How well do first-principles methods describe Na4Ni7(PO4)6 (Cm)?

Volume: expt.: 11.13 Å³/atom (diffraction) | calculated: r2SCAN+U 11.27 Å³/atom